We ran r2SCAN+rVV10 on LiTlCeSe₃ (P2₁/m, monoclinic) and found that its volume is 27.9 Å³ per atom.

We ran r2SCAN+rVV10 on C₂H₈CaN₈O₆ (C2/c, monoclinic) and found that its volume is 9.2 Å³ per atom.

When NaCeTeS (R3m, rhombohedral) is calculated with r2SCAN+rVV10, the volume is 28.7 Å³ per atom.

We ran r2SCAN on Ca2ZrRh3 (Cmmm) and found that its volume is 18.9 Å³ per atom.

When RhPt₇Cu₄ (P3̄m1, trigonal) is calculated with r2SCAN, the volume is 14.1 Å³ per atom.

We ran r2SCAN on LiB₆C (Amm2, orthorhombic) and found that its volume is 7.4 Å³ per atom.

When AgCrTiS₄ (I2₁2₁2₁, orthorhombic) is calculated with r2SCAN, the volume is 19.2 Å³ per atom.

We ran r2SCAN on V₃FeIr₆ (P2₁/m, monoclinic) and found that its volume is 13.7 Å³ per atom.

When Rb4Sm3BiS8 (R-3m) is calculated with r2SCAN+rVV10, the volume is 28.2 Å³ per atom.

We ran r2SCAN on ScTi₃Cu₂ (P4mm, tetragonal) and found that its volume is 16.2 Å³ per atom.

We ran r2SCAN on MgP₄O₁₁ (Cmce, orthorhombic) and found that its volume is 13.4 Å³ per atom. In experiments on MgP4O11 (P21/c), the volume is 12.92 Å³/atom (diffraction).

We ran r2SCAN+rVV10 on BaPtBr₅ (C2/c, monoclinic) and found that its volume is 29.1 Å³ per atom.

We ran r2SCAN+rVV10 on C₇H₈N₂O₃S (P1̄, triclinic) and found that its volume is 9.4 Å³ per atom. Experimentally, it has a volume of 9.81 Å³/atom (110 K, diffraction).

We ran r2SCAN on Ba₂CaCu₂ (P4/mbm, tetragonal) and found that its volume is 33.7 Å³ per atom.

We ran r2SCAN+rVV10 on FrSeO2Cl (P21/m) and found that its volume is 26.4 Å³ per atom.

We ran r2SCAN on antiperovskite Sm₃AlC and found that its volume is 25.2 Å³ per atom.